DFT results

Task: estimate the DFT (PBEsol) result for MgZnO2 (P-6m2) (-1% biaxial strain in the (10-10) plane).
Answer: static dielectric constant 10.3

Q: What does SevenNet-0 (machine-learned potential) give for CuAsC<sub>2</sub>O<sub>6</sub> (R-3)?
A: The formation energy is -1.02 eV/atom.

Task: estimate the DFT (r2SCAN) result for ceric oxide (CeO<sub>2</sub>) (I4<sub>1</sub>/amd) (remark: without LO-TO splitting).
Answer: highest zone-center phonon frequency 476 cm-1
Experimentally, CeO2 (cubic fluorite, Fm-3m) has a highest zone-centre phonon of 462 cm⁻¹ (powder, Raman spectroscopy).

Q: What does HSE06@PBE give for Zr2O3S (Pmm2) (+2% biaxial strain in the (001) plane)?
A: The calculated band gap is 3.23 eV.

Q: What does DFT (PBE) give for GeSiO4 (Cmmm)?
A: The longest distance from O to its first shell of neighbours is 1.955 Å.

Q: What does PBE+D3 give for elemental sulfur (S) (P3<sub>1</sub>21) ((0001)-plane biaxial strain: +1.5%)?
A: The energy relative to the unstrained cell is 0.489 meV/atom and the mean in-plane stress, positive in tension is 0.168 GPa.

Task: estimate the SevenNet-l3i5 (machine-learned potential) result for Ga<sub>4</sub>P<sub>3</sub>As (P-4m2) ((001)-plane biaxial strain: -2.4%).
Answer: energy relative to the unstrained cell 8.133 meV/atom and mean in-plane stress, positive in tension -2.569 GPa

Q: What does DFT (PBEsol) give for TiV<sub>2</sub>NbO<sub>8</sub> (Cmm2) (under uniaxial strain of -3% in the [001] direction, other dimensions fixed)?
A: The density of states within about 0.4 eV of the Fermi level is 0.394 states/eV per atom, the spin polarisation near the Fermi level is 72.37 %, the largest spin moment on one atom is 0.992 μB, the energy relative to the unstrained cell is 12.32 meV/atom and the uniaxial stress, positive in tension is -12.79 GPa.